In4Ga4SeTe7 in Pm / r2SCAN+rVV10 / theoretical widest gap in the density of states around E$_{F}$: 0.586 eV / theoretical HOMO-LUMO gap: 0.586 eV
In4AlPAs4 in I-4m2, Ge substituting for As (next to 2 Al and 2 In), 1 in 12 / r²SCAN / theoretical widest gap in the density of states around E$_{F}$: 0.507 eV / theoretical HOMO-LUMO gap: 0.000 eV
LiAg3I4 in I-42m / PBEsol / theoretical widest gap in the density of states around E$_{F}$: 1.825 eV / theoretical HOMO-LUMO gap: 1.825 eV
chalcopyrite CGSe, thallium replacing gallium, 1 in 8 / DD-PBE0 / theoretical widest gap in the density of states around E$_{F}$: 0.635 eV / theoretical HOMO-LUMO gap: 0.635 eV; vs lab value: undoped CuGaSe2 (chalcopyrite, I-42d): band gap 1.67 eV (direct)
Al$_{2}$GaP$_{2}$As in I$\bar{4}$m2, No. 119, lead replacing aluminum, 25% Pb / HSE06 / theoretical widest gap in the density of states around E$_{F}$: 0.753 eV / theoretical HOMO-LUMO gap: 0.000 eV
Zn$_{4}$MgSe$_{4}$Te in Cm, No. 8, neutral missing selenium atom (site 4 of 4), 30-atom cell / HSE06 / theoretical widest gap in the density of states around E$_{F}$: 2.511 eV / theoretical HOMO-LUMO gap: 2.511 eV
chalcopyrite CuBS$_{2}$, molybdenum replacing copper, 1 in 10 / revPBE0 (remark: doubtful: the run may have ended in a false, metastable or unconverged electronic or spin state) / theoretical widest gap in the density of states around E$_{F}$: 1.010 eV / theoretical HOMO-LUMO gap: 0.000 eV; vs lab value: undoped CuBS2 (I-42d): band gap 3.61 eV (powder, UV-Vis diffuse reflectance)
Zn$_{8}$S$_{3}$Se$_{5}$ in R3m, No. 160, chlorine replacing sulfur (site 2 of 3), 1 in 9 / LDA / theoretical widest gap in the density of states around E$_{F}$: 0.835 eV / theoretical HOMO-LUMO gap: 0.000 eV